First-principles data

Rb$_{2}$LiCrI$_{6}$ in P$\bar{3}$m1, no. 164 by WC -> net spin moment 0.30 Bohr magnetons per atom
X2-Y2SiO5 in C2/c, +0.5% biaxial strain in the (010) plane by DFT-PBEsol -> ΔE vs. the undeformed cell 0.402 meV atom⁻¹, mean in-plane stress (negative in compression) 1.263 GPa
ZrHfSi in I4/mmm, no. 139 by WC -> average volume per atom 18.8 A^3/atom
TiAl$_{2}$ in Cmmm, no. 65, strained +6.75% in shear between [001] and [010] by hybrid DFT (HSE06) -> calculated electronic band gap 0.00 eV
Rh$_{2}$CoPb in I4/mmm, no. 139 by PBEsol+DMFT -> max. long-lived d moment (PM state) 1.829 μ_B, highest instantaneous on-site magnetic moment of the d electrons 1.974 μ_B
Ta2Se3 in P21/m, +1.5% biaxial strain in the (001) plane by DFT (r2SCAN) -> average volume per atom 20.8 A^3/atom
C$_{12}$H$_{12}$Br$_{4}$CuN$_{2}$ in P$\bar{1}$, no. 2 by PBEsol+DMFT -> max. long-lived d moment (PM state) 0.215 μ_B, highest instantaneous on-site magnetic moment of the d electrons 0.555 μ_B
delafossite CuAlO2 in R-3m, +2% uniaxial strain along [0001] by rigid-ion Morse (force field) -> ΔE vs. the undeformed cell 8.828 meV atom⁻¹, uniaxial stress σ (positive in tension) 13.83 GPa
brookite (TiO$_{2}$), strained +4.5% in shear between [010] and [001] by DFT (r2SCAN) -> reciprocal of the direction-averaged inverse hole effective mass 1.580 m_0, ΔE vs. the undeformed cell 6.653 meV atom⁻¹, tangential stress 4.354 GPa; vs observed: unstrained TiO2 (anatase, I41/amd): hole mass 0.8 m_e
BaFePtP2 in F222 by MGGAC -> density of electronic states g(E) within roughly 0.4 eV on either side of the Fermi level 0.548 states/eV per atom, largest local magnetic moment (spin contribution) 2.650 μ_B
MgBeSi$_{2}$As$_{4}$ in I$\bar{4}$, no. 82, -3% biaxial (001) strain at constant perpendicular cell length by LAK -> reciprocal of the direction-averaged inverse hole effective mass 0.300 m_0, ΔE vs. the undeformed cell 21.38 meV atom⁻¹, mean in-plane stress (negative in compression) -5.570 GPa
Fe4CuAl5 in P4/mmm by WC -> density of electronic states g(E) within roughly 0.2 eV on either side of the Fermi level 0.896 states/eV per atom, spin polarization near the Fermi level -51.35 %, largest local magnetic moment (spin contribution) 0.758 μ_B
CoPt$_{12}$Ni$_{3}$ in P4/mmm, no. 123, at the lattice parameters of CoPt$_{12}$Pd$_{3}$ by SOGGA -> net spin moment 0.38 Bohr magnetons per atom
HfZrSe6 in Pm, on the lattice of HfZrS6 by DFT (LDA) -> density of electronic states g(E) within roughly 0.2 eV on either side of the Fermi level 0.203 states/eV per atom
Sr$_{2}$MoO$_{5}$ in I4mm, no. 107 by hybrid DFT (HSE06) -> CBM effective mass 6.06 m_0
laitakarite (Bi4Se3) in R-3m, +2.4% uniaxial strain along [0001] by GFN1-xTB (tight binding) -> average volume per atom 27.6 A^3/atom; vs observed: unstrained Bi4Se3 (R-3m): volume 30.08 Å³/atom (diffraction)